K2AlH5 (space group P4/mmm) | HSEsol | average volume per atom 15 Å³/atom
Ag2GeSeS2 (space group Cmc21, no. 36) | r2SCAN+rVV10 | average volume per atom 23 Å³/atom
Sr7Nb2O12 (space group R32, no. 155) | r²SCAN | average volume per atom 16 Å³/atom
spinel manganese thiochromite (space group Fd-3m, no. 227) | r²SCAN | average volume per atom 18 Å³/atom; vs expt.: volume 18.45 Å³/atom (diffraction)
AlSn3I5Cl4 (space group P-3) | r²SCAN | average volume per atom 39 Å³/atom
Cs18Ti4O17 (space group P-1, no. 2) | r²SCAN | average volume per atom 26 Å³/atom
Zr2PbO (space group P-3m1) | r²SCAN | average volume per atom 20 Å³/atom
lanthanum monogermanide (space group Cmcm, no. 63) | r²SCAN | average volume per atom 27 Å³/atom
Cs5Na6Sc36In27Te74 (space group R3, no. 146) | r2SCAN+rVV10 | average volume per atom 31 Å³/atom
ThRuTe (space group F-43m, no. 216) | r²SCAN | average volume per atom 25 Å³/atom
NbMnSi (space group P-62m, no. 189) | r²SCAN | average volume per atom 14 Å³/atom; vs expt.: volume 14.07 Å³/atom (diffraction)
AgCuMgSiTe3Se (space group Pc, no. 7) | r2SCAN+rVV10 | average volume per atom 27 Å³/atom
Nb6Si2O11 (space group C2/m, no. 12) | r²SCAN | average volume per atom 12 Å³/atom
YCI (space group C2/m) | r2SCAN+D4 | average volume per atom 25 Å³/atom; vs expt.: volume 24.03 Å³/atom (diffraction)
LuAl4 (space group Imma) | r²SCAN | average volume per atom 18 Å³/atom
Sn3O2F2 (space group Fdd2) | r2SCAN+rVV10 | average volume per atom 19 Å³/atom